Computed values

compound & symmetry & case & method & remark & result & experimental value \\
\hline
Sr$_4$PbTe$_5$ & I4/m & - & SOGGA11 & - & mean electron effective mass 0.37 m_e & - \\
Ta2RuN & P-6m2 & - & DFT (PBEsol) & - & volume 13.3 Å³/atom & - \\
HfAg2 & P4/nmm & at 5 GPa & rev-vdW-DF2 & - & density of states within about 0.2 eV of the Fermi level 0.360 states/eV per atom & - \\
alpha-quartz GeO2 & P3121 & +3% biaxial strain in the (0001) plane, other dimensions held & hybrid DFT (HSE06) & - & calculated band gap 5.33 eV & unstrained GeO2 (hexagonal, quartz type, P3121): band gap 6.6 eV \\
MgCd$_2$Ir$_2$Ag & I4mm & - & hybrid DFT (HSE06) & - & calculated band gap 0.00 eV & - \\
KO3Cl phase II & R3m & - & hybrid DFT (HSE06) & doubtful: it relaxed to a cell whose proportions differ from the given one's by over 8% & calculated smallest direct gap 7.191 eV & KO3Cl (P21/m): band gap 8.0 eV (reflection and photoemission yield spectra) \\
Rb$_3$YI$_6$ & R-3 & - & DFT (LDA) & without LO-TO splitting & highest zone-center phonon frequency 171 cm-1 & - \\
zinc sulfide (ZnS) & R3m & - & hybrid DFT (HSE06) & - & calculated band gap 3.43 eV & ZnS (β, F-43m): band gap 3.6 eV (0 K) \\
BeAu$_2$SiS$_4$ & I-4 & - & DFT (r2SCAN) & - & mean electronic relative permittivity 7.594; long-wavelength refractive index (mean over directions) 2.756 & - \\
LiAlS2 & I-42d & - & DFT (PBEsol) & - & formation energy -1.29 eV/atom & - \\
Sc$_2$As & P-62m & - & BEEF-vdW & - & formation energy -0.92 eV/atom & - \\
CaB$_2$SiO$_6$ & R-3 & +1% biaxial strain in the (11-20) plane & RS-DDH & - & calculated smallest direct gap 9.508 eV & - \\
Mg$_3$Cd$_3$Se$_5$Te & P3m1 & -2.4% uniaxial strain along [0001] & DFT (r2SCAN) & - & volume 28.3 Å³/atom & - \\
Ca$_2$AsPS$_6$ & R3 & -0.5% biaxial strain in the (0001) plane & rVV10 & - & lowest optical phonon at the zone centre (negative if imaginary) 42.00 cm⁻¹ & - \\
La$_2$Cr$_2$O$_3$S$_2$ & I4/mmm & - & hybrid DFT (HSE06) & not the ground state & largest spin moment on one atom 3.279 μB & - \\
Ba$_4$FeCuO$_6$ & C2/m & - & DFT (r2SCAN) & - & lowest optical phonon at the zone centre (negative if imaginary) 73.26 cm⁻¹ & - \\
tribarium silicate (Ba$_3$SiO$_5$) & P-43m & - & MACE-MPA-0+D3(BJ) (machine-learned potential) & - & shear modulus (Hill average) 31.93 GPa; Young's modulus (Hill average) 83.79 GPa; elastic constant C11 106.9 GPa; elastic constant C12 57.99 GPa; elastic constant C44 38.20 GPa; Poisson's ratio (Hill average) 0.312 & - \\
VZr$_3$Ti$_2$N$_6$ & P-3m1 & - & DFT (PBEsol) & - & density of states within about 0.4 eV of the Fermi level 0.478 states/eV per atom; shear modulus (Hill average) 168.6 GPa; Young's modulus (Hill average) 421.4 GPa; elastic constant C11 481.3 GPa; elastic constant C12 150.7 GPa; elastic constant C13 197.9 GPa & - \\
HfNbCr$_4$ & F-43m & - & hybrid DFT (HSE06) & - & formation energy 0.66 eV/atom & - \\
Zn2Ge2P3Sb & C2 & - & PET-OMAD-S (machine-learned potential) & - & lowest optical phonon at the zone centre (negative if imaginary) 74.63 cm⁻¹ & - \\
In$_6$GaP$_3$As$_4$ & R3m & - & DFT (PBEsol) & - & volume 26.2 Å³/atom & - \\
potassium hydrosulfide (KHS) & P2$_1$/m & -2.4% biaxial strain in the (001) plane & DFT (PBEsol) & - & energy relative to the unstrained cell 3.535 meV/atom; mean in-plane stress, positive in tension -1.128 GPa & - \\
PtNiCuAl$_3$ & P3m1 & -1.2% uniaxial strain along [1-100] & DFT (r2SCAN) & - & phonon-limited resistivity at 300 K 9.5 μΩ cm & - \\
LaSeO3F & P-1 & - & mBEEF & doubtful & hole mass (harmonic mean over directions) 2.868 m_e & - \\
open-framework silicon (Si24) & - & -0.5% biaxial strain in the (010) plane & SevenNet-0 (machine-learned potential) & without LO-TO splitting & highest zone-center phonon frequency 433 cm-1 & unstrained Si (diamond, Fd-3m): highest zone-centre phonon 520.2 cm⁻¹ (single crystal, 298 K, Raman scattering) \\
Heusler ScCu$_2$In & Fm-3m & - & LDA+SOC & - & volume 15.2 Å³/atom & volume 16.09 Å³/atom (diffraction) \\
Ga$_2$Al$_2$P$_3$As & Fmm2 & - & DFT (r2SCAN) & - & volume 21.0 Å³/atom & - \\
SrNiAuZn & R3m & on the lattice of SrNiCuZn & DFT (PBEsol) & - & lowest optical phonon at the zone centre (negative if imaginary) 91.03 cm⁻¹ & - \\
hexagonal diamond Sn & P63/mmc & - & hybrid DFT (HSE06) & - & density of states within about 0.2 eV of the Fermi level 0.014 states/eV per atom & - \\
MgBeGe2As4 & I-4 & - & PBEsol+D3 & - & hole mass (harmonic mean over directions) 0.170 m_e & - \\
Ba5Ta4O15 & P-3m1 & -0.8% uniaxial strain along [1-100] & DFT (r2SCAN) & - & lowest optical phonon at the zone centre (negative if imaginary) 65.76 cm⁻¹ & - \\
HfZr2S6 & C2/m & - & SCAN+rVV10 & - & mean electron effective mass 0.60 m_e & - \\